Computed values

| Formula | Space group | Case | experimental value | Functional | Remark | Result |
|---|---|---|---|---|---|---|
| monoclinic As2Bi3SbY6 | C2/m | -4.5% [100] uniaxial strain | - | PBEsol | - | average volume per atom 26.9 Å³ per atom |
| cubic Br6Rb2U | Fm-3m | biaxial ε∥ = +1.5%, (001) plane | - | PBEsol+SOC | doubtful | average DOS within approximately ±0.2 eV of the Fermi level 0.700 states/eV per atom |
| orthorhombic ordered Mg0.4Zn0.6O | Imm2 | biaxial ε∥ = -4.5%, (001) plane | - | rigid-ion Morse (force field) | - | average volume per atom 11.5 Å³ per atom |
| C4H8N3O4As | P1 | at 1 GPa | - | rVV10 | - | average volume per atom 9.3 Å³ per atom |
| orthorhombic CoTaTi | Fmmm | biaxial ε∥ = +1.5%, (010) plane | - | r2SCAN | - | average volume per atom 15.1 Å³ per atom |
| tetragonal Al5CoNiRu3 | P4mm | under an applied pressure of 4 GPa | - | HSE06 | - | average DOS within approximately ±0.2 eV of the Fermi level 0.288 states/eV per atom |
| CClN | I4mm | at 6 GPa | CClN (Pmmn) at ambient pressure: volume 21.63 Å³/atom (diffraction) | HSE06+D3 | - | average volume per atom 17.1 Å³ per atom |
| tetragonal Au2GeMgSe4 | I-42m | - | - | PET-MAD-S 1.6 (machine-learned potential) | - | frequency of the lowest Γ-point optical mode (negative values denote imaginary frequencies) -38.13 cm-1 |
| BaCr2O5 | Pmmn | - | - | r2SCAN | - | magnetic moment 0.00 μB per atom |
| triclinic AsBiMnO5 | P-1 | - | - | HSE06 | - | lattice parameter along the a axis 5.407 Å; length of lattice vector b 6.950 Å; c lattice constant 6.954 Å; mass per unit volume 6.162 g/cc; mean nearest-neighbor separation 1.844 Å |
| Sr2CrO3H | Immm | - | - | PBEsol | not the ground state | average volume per atom 12.5 Å³ per atom |
| Ti2Cu3Ni | Cmmm | - | - | PBEsol | - | elastic Debye temperature θD 299.4 K |
| tetragonal Ni2ScSi3 | I4/mmm | +1% [100] uniaxial strain | - | PBEsol | - | average volume per atom 14.0 Å³ per atom |
| monoclinic CCrMnSc2Si2 | Cm | ordered, space group Cm, 33% unlike pairs | - | r2SCAN | doubtful | magnetic moment 0.19 μB per atom |
| hexagonal AsC2GaMn4 | P-6m2 | NSP calculation | - | PBEsol | - | lattice parameter along the a axis 2.930 Å; c lattice constant 11.49 Å; mass per unit volume 7.551 g/cc; mean nearest-neighbor separation 2.088 Å |
| MgMn5Te6 | P3m1 | - | - | r2SCAN | - | magnetic moment 2.08 μB per atom |